Simulation summary

We ran PBEsol on Br2 Ti1 (space group P-3m1) (remark: it relaxed far from the starting structure) and found that its a-axis lattice constant is 3.441 Å and its c-axis lattice parameter is 6.914 Å. When Br2 Ti1 (P-3m1) is measured, a = 3.629, c = 6.492 Å (CdI2 type).
We ran r2SCAN on BaIrO3 (space group Pm-3m) and found that its a-axis lattice constant is 4.026 Å. In experiments on it, a = 4.101 Å (diffraction).
We ran LDA on spinel CdCr2S4 (space group Fd-3m) and found that its a-axis lattice constant is 10.017 Å. In experiments on CdCr2S4 (Fd-3m), a = 10.21 Å (spinel).
We ran HSE06+D3 on B6 P1 (space group R-3m) and found that its a-axis lattice constant is 5.928 Å and its c-axis lattice parameter is 11.698 Å. In experiments on B6 P1 (R-3m), a = 5.989, c = 11.859 Å (powder X-ray diffraction).
When γ′-Fe4N is calculated with r2SCAN, the a-axis lattice constant is 3.794 Å. Measurements on it find a = 3.803 Å (cubic).
When fluorite-type SrF2 is calculated with r2SCAN, the a-axis lattice constant is 5.791 Å. Experiment gives it a = 5.794 Å (fluorite type (C1)).
We ran SCAN on monazite-type LaVO4 and found that its a-axis lattice constant is 6.709 Å, its b-axis lattice constant is 7.272 Å, its c-axis lattice parameter is 8.374 Å and its beta is 125.70 °. When it is measured, b = 7.276, c = 6.724 Å (monoclinic monazite, 300 K, P21/n setting, powder XRD, on the paper's own axes).
We ran MS2 on cubic Laves phase CeAl2 and found that its a-axis lattice constant is 7.937 Å. As measured, CeAl2 (Fd-3m) has a = 8.06 Å (C15 (Cu2Mg type), diffraction).
When cubic Laves phase GdPt2 is calculated with rev-vdW-DF2, the a-axis lattice constant is 7.680 Å. Experimentally, it has a = 7.577 Å (C15 Cu2Mg type).
We ran RPBE on Cs2 O4 S1 (space group Pnma) and found that its a-axis lattice constant is 9.018 Å, its b-axis lattice constant is 6.451 Å and its c-axis lattice parameter is 11.570 Å. When it is measured, a = 6.26 Å (oP28, on the paper's own axes).
We ran LDA on Ni3B (space group Pnma) and found that its a-axis lattice constant is 5.077 Å, its b-axis lattice constant is 6.482 Å and its c-axis lattice parameter is 4.290 Å. As measured, Ni3B (Pnma) has a = 5.227, b = 6.613, c = 4.39 Å (powder XRD, on the paper's own axes).
We ran revTPSS on C15 CaAl2 (space group Fd-3m) and found that its a-axis lattice constant is 7.955 Å. Measurements on it find a = 8.04 Å (C15 (Cu2Mg type), diffraction).